Simulation summary

SrNiSeO₆ (P312) (under 2 GPa) was studied in DFT (r2SCAN), where its static k value equals 10.1. ordered InTe₀.₅Se₀.₅ (P6̄m2) was studied in optPBE-vdW, where its V/N equals 34.6 Å³ per atom. Na3TaSSe3 (R3m) was studied in DFT (PBEsol), where its static k value equals 3.3. Within DFT (PBEsol), In₃Al₃P₅Bi (Cm) is found to have a V/N of 24.5 Å³ per atom. Ti₅Ru (Cmmm) (+3% [100] uniaxial strain) was studied in optB86b-vdW, where its calculated band gap equals 0.00 eV. ordered Cs₀.₅K₁.₅Te (P4̄m2) was studied in DFT (LDA), where its directionally averaged hole effective mass (harmonic mean) equals 1.976 m0. Within DFT (LDA), ScAgAl (Amm2) is found to have an average DOS within approximately ±0.4 eV of the Fermi level of 0.700 states/eV per atom. ilmenite-type cobalt titanium trioxide was studied in PET-OMat-S (machine-learned potential) (remark: without LO-TO splitting), where its highest Γ-point phonon frequency equals 669 cm⁻¹. Experimentally, CoTiO3 (R-3) has a highest zone-centre phonon of 693 cm⁻¹ (ilmenite, single crystal, 300 K, polarized Raman scattering). Within DFT (PBEsol), BeHgS₂ (P4̄m2) is found to have a V/N of 19.0 Å³ per atom. MgNbZnNi (F4̄3m) was studied in rMS-RPBEl, where its average DOS within approximately ±0.2 eV of the Fermi level equals 0.603 states/eV per atom and its Fermi velocity averaged over the Fermi surface equals 3.313 10⁵ m/s. beta-beryllium monoxide (-1% [001] uniaxial strain) was studied in DFT (PBEsol), where its strain energy equals 1.027 meV atom⁻¹ and its axial stress under uniaxial loading (tensile positive) equals -4.170 GPa. RbK₃Na₂P₂ (P3m1) (in the RbK₃Na₂As₂ lattice) was studied in hybrid DFT (HSE06), where its average nearest-neighbor distance equals 3.290 Å and its mean distance d_avg of the 3 nearest atoms from the P site equals 3.096 Å.